DFT results

crystal; symmetry; system; functional; remark; result; measured
Ag3AlCu3Sn; Pm, monoclinic; +3.6% biaxial strain in the (001) plane; DFT-r2SCAN; -; density of states within about 0.2 eV of the Fermi level 0.276 states/eV per atom; -
ordered Ta0.5Nb0.5P; Imm2, orthorhombic; +1% biaxial strain in the (100) plane; DFT-PBEsol; -; "energy relative to the unstrained cell 3.213 meV/atom; mean in-plane stress, positive in tension 3.314 GPa"; -
diopside (CaMgO6Si2); C2/c, monoclinic; -2% biaxial strain in the (001) plane; MACE-MPA-0+D3(BJ) (machine-learned potential); -; volume 11 Å³/atom; unstrained CaMgO6Si2 (C2/c): volume 10.98 Å³/atom (diffraction)
C2SiTa; P3m1, trigonal; -1% biaxial strain in the (0001) plane; DFT-PBEsol; -; "lattice constant a 3.169 Å; lattice constant c 11.01 Å; density 8.085 g/cm³; mean distance to the nearest neighbour 1.957 Å; shortest distance from C to its first shell of neighbours 1.911 Å; longest distance from C to its first shell of neighbours 2.160 Å"; -
N7NbTi6; R-3m, rhombohedral; at 6 GPa; DFT-PBE; -; change in volume -2.027 %; -
Al6As3PSb2; Pmm2, orthorhombic; +2.4% uniaxial strain along [010], other dimensions held; HSE06@PBE; -; calculated smallest direct gap 1.338 eV; -
GeHfSi; Fdd2, orthorhombic; -; PET-MAD-S 1.6 (machine-learned potential); -; bulk modulus 117 GPa; -
CoSe; P6_3/mmc, hexagonal; -; DFT-PBEsol; -; "density 8.176 g/cm³; mean distance to the nearest neighbour 2.419 Å; lattice constant a 3.559 Å; lattice constant c 5.108 Å; mean distance from the Co site to its 6 nearest neighbours 2.419 Å"; density 7.65 g/cm³ (hexagonal, 298 K), a = 3.61, c = 5.28 Å (NiAs type, composition may deviate from nominal)
CaHgSnSe3; P-6; on the lattice of CaHgGeSe3; DFT (LDA); doubtful: the gap is so narrow that the bands may be inverted; electron effective mass 2.11 m_e; -
O5TiW; I4mm, tetragonal; -; vdW-DF-cx; doubtful; hole mass (harmonic mean over directions) 1.455 m_e; -
matlockite-type BaFI; -; -2.25% uniaxial strain along [110], other dimensions held; PET-MAD-S 1.6 (machine-learned potential); -; "energy relative to the unstrained cell 2.985 meV/atom; uniaxial stress, positive in tension -1.497 GPa"; -
half-Heusler BiNiSc; -; -1.6% biaxial strain in the (001) plane; DFT-PBEsol; -; "energy relative to the unstrained cell 7.045 meV/atom; mean in-plane stress, positive in tension -3.603 GPa"; -
Al2Cu2Ga; P3m1, trigonal; at 8 GPa; LDA (VWN); -; density of states within about 0.2 eV of the Fermi level 0.269 states/eV per atom; -
N8Si5Zr; F-43m, cubic; -; DFT-PBEsol; -; static dielectric constant 16; -
HfSe5TeTi2; -; 2D sheet; DFT-PBE; -; calculated band gap 0.0 eV; -
CoGa5Y; P4/mmm, tetragonal; at 6 GPa; BLYP; -; density of states within about 0.2 eV of the Fermi level 0.277 states/eV per atom; -
C2Ge2Si3Zr; R3m, rhombohedral; at 16 GPa; BLYP; -; density of states within about 0.2 eV of the Fermi level 0.332 states/eV per atom; -
Br4LaNd; -; 2D sheet, +6% biaxial strain in its plane; RPBE; doubtful; "density of states within about 0.2 eV of the Fermi level 0.269 states/eV per atom; spin polarisation near the Fermi level 54.96 %"; -
CsCl-type AuMn; -; -; DFT-PBEsol; -; "density of states within about 0.4 eV of the Fermi level 0.581 states/eV per atom; largest spin moment on one atom 3.824 μB"; AuMn (phase not stated): ordered moment 4.6 μB (for Mn, neutron diffraction)
GeHf2N4; P21/m; -; PET-MAD-S 1.6 (machine-learned potential); -; volume 15 Å³/atom; -
ordered Si1.5Ge0.5C; Cmc2_1, orthorhombic; -; PET-MAD-S 1.6 (machine-learned potential); -; "shear modulus (Hill average) 115.2 GPa; Young's modulus (Hill average) 276.5 GPa; Poisson's ratio (Hill average) 0.201; Vickers hardness (empirical estimate) 17.39 GPa; longitudinal speed of sound in a polycrystal 8.973 km/s; transverse speed of sound in a polycrystal 5.492 km/s"; -
ZnHgS2; P-4m2; -; Stillinger-Weber (force field); without LO-TO splitting; highest zone-center phonon 442 cm-1; -
NdO3V; Pm-3m, cubic; -; DFT-PBEsol; -; volume 11 Å³/atom; volume 11.77 Å³/atom (diffraction)
CuO2Sn; P4mm, tetragonal; -; DFT (LDA); doubtful: it relaxed to a cell whose proportions differ from the given one's by over 8%; bulk modulus 60 GPa; -